DFT results

- chalcopyrite CuAlS<sub>2</sub>, point defect Bi<sub>Cu</sub>, 1 out of 8: HSE06 hybrid DFT calculated largest eigenvalue gap in the neighborhood of the Fermi level 1.362 eV, calculated occupied-unoccupied gap 1.362 eV; vs experiment: CuAlS2 (I-42d): band gap = 3.55 eV (as the free exciton's energy, at 10 or 77 K, by photoluminescence, on a single crystal)
- Ca6GeO8 in Fm-3m, neutral Ca vacancy, 30-atom cell: WC net magnetic moment of the simulation cell (spin only) 1.995 Bohr magnetons, maximum site-projected spin moment 0.333 Bohr magnetons
- Ti<sub>3</sub>MoC<sub>3</sub>(0 0 1) surface in Cmcm, 6.4 Å slab: r2SCAN meta-GGA average nearest-neighbor distance 2.085 Å, height difference between the highest and lowest nuclei in the film 4.510 Å, minimum nearest-neighbour distance 2.053 Å
- Mg2Cd2S3Te in P3m1, (11-20) surface, 4.2 Å film: sX-LDA electron affinity 3.47 eV
- WSi2C3 in P3m1: r2SCAN meta-GGA unit cell dimension a 3.096 Å, unit-cell edge length c 8.096 Å
- YCrO<sub>3</sub>(0 0 1) surface in Pnma, 5.2 Å slab: DFT (PBEsol) (remark: not the ground state) maximum site-projected spin moment 2.218 Bohr magnetons
- Y<sub>2</sub>Sc<sub>3</sub>GaN<sub>6</sub>(1 0 0) surface in C2/m, 20.6 Å slab: HSE06 hybrid DFT calculated bandgap 1.35 eV
- MnPt<sub>8</sub> in I4/mmm: DFT (PBEsol) unit cell dimension a 8.265 Å, unit-cell edge length c 3.892 Å, calculated density 20.19 g cm⁻³, average nearest-neighbor distance 2.712 Å, mean Pt–neighbor distance (12 nearest neighbors) 2.758 Å
- Sn2Ge2S3Se5 in Pm, sheet, 3 layers: rVV10 cleavage energy 0.40 J/m2
- Ge<sub>2</sub>Te<sub>3</sub> in R-3m: r2SCAN+rVV10 (remark: doubtful: two programs disagree under rev-vdW-DF2) unit-cell edge length c 29.75 Å, mean layer spacing 9.918 Å
- Pt<sub>3</sub>Sn<sub>4</sub>(0 0 1) surface in C2/m, 10.8 Å slab: HSE06 hybrid DFT mean density of states in a window of roughly ±0.2 eV centred on E<sub>F</sub> 0.401 states/eV per atom
- Co2Si in Pnma: PBEsol+DMFT largest screened d-shell local moment in the paramagnetic phase 0.270 Bohr magnetons, largest instantaneous d-electron local moment 1.406 Bohr magnetons
- MgYAl in P-62m, (10-10) surface, 6.3 Å film: r2SCAN+SOC mean density of states in a window of roughly ±0.2 eV centred on E<sub>F</sub> 0.990 states/eV per atom
- In<sub>2</sub>PAs(1 1 0) surface in Pca2<sub>1</sub>, 10.3 Å slab: HSE06 hybrid DFT calculated bandgap 0.66 eV
- YRu4Sn6 in I-42m, Si substituting for Sn (site 1 of 2), 1 in 18: HSE06 hybrid DFT mean density of states in a window of roughly ±0.4 eV centred on E<sub>F</sub> 0.424 states/eV per atom
- Ta<sub>3</sub>NbPt<sub>12</sub> in Fmm2: DFT (PBEsol) cell volume per atom 15.4 A^3/atom